DFT results

TM gives Sr2PdAg (space group P4/mmm) a calculated energy gap of 0.00 eV.

HISS gives NbTiGe (space group I4/mmm) a calculated energy gap of 0.00 eV.

mTASK gives Ca3BPO3 (space group P63/mmc) a calculated energy gap of 4.41 eV.

GLLB-SC gives PbGa2Br6 (space group R3) (-1.5% biaxial strain in the (0001) plane) a calculated energy gap of 4.13 eV.

HSE06 predicts that Al3Ti6CN2 (space group Cm) has a calculated energy gap of 0.00 eV.

GW (G0W0 from r2SCAN) predicts that AlGa2BSb4 (space group P-42m) has a calculated energy gap of 0.49 eV.

AM05 predicts that HfTi2Mo (space group Immm) (on the lattice of HfTi2Cr) has a calculated energy gap of 0.00 eV.

HSE06 predicts that Cr2Mo3VW2 (space group I4mm) has a calculated energy gap of 0.00 eV.

DD-r2SCANH gives AuRb (space group P-6m2) a calculated energy gap of 3.21 eV.

DD-RSH-CAM predicts that Li2MgBr3Cl (space group Amm2) has a calculated energy gap of 7.46 eV.

optB86b-vdW gives Cu (+1% uniaxial strain along [110]) a calculated energy gap of 0.00 eV. As measured, unstrained Cu (Fm-3m) has a band gap of 0 eV (a metal, no gap).

HSE06 predicts that HgMgS2 (space group I-42d) has a calculated energy gap of 2.26 eV.

vdW-DF2 gives defect chalcopyrite Ga2CdSe4 (space group I-4) a calculated energy gap of 0.86 eV. When it is measured, the band gap is 2.43 eV (defect chalcopyrite, 298 K).

HSE12s gives Cu3AsS4 (space group Pmn21) (-0.5% biaxial strain in the (100) plane) a calculated energy gap of 1.69 eV. As measured, unstrained Cu3AsS4 (Pmn21) has a band gap of 1.24 eV.

HSEsol gives Sn3GeSi6 (space group R3m) (+1.12% shear strain between [0001] and [11-20]) a calculated energy gap of 0.35 eV.

HSE06 gives Mo5Y (space group P4/mmm) a calculated energy gap of 0.00 eV.